First-principles data

DFT-r2SCAN predicts that HfZrNi2Au2Si4 (P-4m2) (2 + 2 superlattice) has a cell volume per atom of 15 Å3/atom. DFT-PBEsol predicts that trigonal BiSc₂Sb (P3m1, no. 156) ((4,4) superlattice) has a cell volume per atom of 26 Å3/atom. DFT-HSE06 gives hexagonal GaAlCu₂O₄ (P-6m2, no. 187) ((2,2) superlattice) a cell volume per atom of 10 Å3/atom. SevenNet-0 (machine-learned potential) predicts that TiTaBi (P4/nmm) has a cell volume per atom of 20 Å3/atom. DFT-PBEsol gives monoclinic BiSbNb₂O₈ (Cm, no. 8) ((2,2) superlattice) a cell volume per atom of 14 Å3/atom. MACE-MPA-0 (machine-learned potential) gives hexagonal Zn₂Eu₂SiGe (P-6m2, no. 187) ((1,1) superlattice) a cell volume per atom of 23 Å3/atom. DFT-HSE06 gives orthorhombic Ga₃Al₃Rh₄Ir₂ (Pmmm, no. 47) ((1,1) superlattice) a cell volume per atom of 13 Å3/atom. SevenNet-l3i5 (machine-learned potential) predicts that orthorhombic NbBiO₄ (Cmc2₁, no. 36) has a cell volume per atom of 15 Å3/atom. As measured, NbBiO4 (P-1) has a volume of 13.55 Å³/atom (diffraction). DFT-r2SCAN gives BaAu2Ga2 (P4/nmm) a cell volume per atom of 23 Å3/atom. DFT-r2SCAN predicts that tetragonal Al₅Ir (P4/mmm, no. 123) has a cell volume per atom of 15 Å3/atom. MS1 predicts that orthorhombic AlTlPSb (Pmm2, no. 25) has a cell volume per atom of 28 Å3/atom. DFT-PBEsol gives tetragonal MnCaO₂ (P4/mmm, no. 123) ((1,1) superlattice) (remark: not the ground state) a cell volume per atom of 12 Å3/atom.